compound	symmetry	case	lab value	method	volume [Å³/atom]
HfPtS3Te	P3m1	-	-	optB88-vdW	23.3
tetragonal silver indium sulfide (AgIn$_5$S$_8$)	P-42m	-	-	PBEsol	24.9
chalcopyrite ZnSiSb$_2$	-	-	-	PBEsol	27.1
BaTiS3	Cmmm	-	BaTiS3 (P63/mmc): volume 22.92 Å³/atom (diffraction)	HSE06	22.5
Li2InAlSeS3	P1	+0.8% biaxial strain in the (001) plane	-	HSE06	22.2
scheelite SrWO4	I41/a	-	-	LDA	13.8
L10 AuCu	P4/mmm	-0.8% uniaxial strain along [001]	unstrained AuCu (P4/mmm): volume 14.39 Å³/atom (diffraction)	r2SCAN	14.5
cubic magnesium nickel oxide (Mg$_3$NiO$_4$)	Pm-3m	+1.5% axial strain in the [110] direction	-	MACE-MPA-0+D3(BJ) (machine-learned potential)	9.4
rhombohedral B$_2$PSb	R3m	-	-	LDA	14.6
orthorhombic Sc$_3$VO$_4$Br$_4$	Fmm2	-	-	rVV10	20.0
BaScLiSSe2	Cmcm	+2% biaxial strain in the (100) plane	-	HSE06	24.0
monoclinic Mg-Cd-Sc-In compound Mg$_2$CdSc$_6$In$_3$	C2/m	under biaxial strain of +2.4% in the (100) plane	-	LDA	21.2
tetragonal Ta-Co-Ru compound Ta$_2$CoRu$_5$	I4/mmm	under 3 GPa pressure	-	OFR2	13.8
cubic Sc-Pd-Au compound Sc$_2$PdAu	Fm-3m	-	-	TM	18.5
InGa2AlN2As2	Pm	-	-	r²SCAN+SOC	17.3
InGa2BSb3P	Cm	-1% biaxial strain in the (010) plane	-	r²SCAN+D3(BJ)-ATM	24.7
triclinic AuInTeSe	P1	-	-	LDA	26.3
LiO4Cl	I-42m	-	LiO4Cl (Pnma): volume 11.91 Å³/atom (173 K, diffraction)	LDA	10.6
monoclinic Hg$_3$Zn$_3$Se$_4$Te$_2$	Cm	-	-	PBEsol	27.3
hexagonal Ba-In compound BaIn$_2$	P6/mmm	-	-	MS-B86bl	36.7
trigonal Ta$_2$Nb$_2$CN	P3m1	under biaxial strain of +2% in the (11-20) plane	-	vdW-DF3-opt1	14.0
tetragonal ordered CdS$_{0.5}$Te$_{0.5}$	P-4m2	-	-	PBEsol	29.2
monoclinic Ba$_2$Ca$_2$Zn$_2$Bi$_3$As	Cm	-	-	r2SCAN	31.9
Na2Hf2O5	C2/m	-0.75% uniaxial strain along [100]	-	SOGGA	16.1
CuAu-ordered copper indium disulfide	P-4m2	-	CuInS2 (I-42d): volume 21.04 Å³/atom (diffraction)	r2SCAN	21.2
monoclinic Ba-Ca-Ni compound BaCaNi	P2$_1$/m	+2% axial strain in the [100] direction	-	PBEsol	33.2
monoclinic Sr-Cu-Sn compound Sr$_2$CuSn$_3$	Cm	-	-	PBEsol	26.7
monoclinic Ca-Pt compound Ca$_4$Pt	P2/m	-	-	r2SCAN	36.9
monoclinic bismuth sulphide	C2/m	-	Bi2S3 (Pnma): volume 25.35 Å³/atom (diffraction)	LDA	24.4
Pb2SeTe	Pmm2	+2.4% uniaxial strain along [010]	-	HISS	32.9
cubic Hf-Ru-Rh-Ga compound HfRuRhGa	F-43m	under biaxial strain of +3% in the (001) plane	-	r2SCAN	15.7
trigonal calcium aluminum selenide (Ca$_2$Al$_2$Se$_5$)	P-3m1	-	-	rev-vdW-DF2	26.0